Calculated properties

rhombohedral HfSHCl (R3m)
functional: rev-vdW-DF2
cell volume per atom: 16.2 A^3/atom

orthorhombic strontium indate (Ama2), +1.5% equibiaxial strain in (001)
functional: PET-OMAD-S+D3(BJ) (machine-learned potential)
cell volume per atom: 17.3 A^3/atom
measured: unstrained SrIn2O4 (Pnma): volume = 13.10 Å³/atom (diffraction)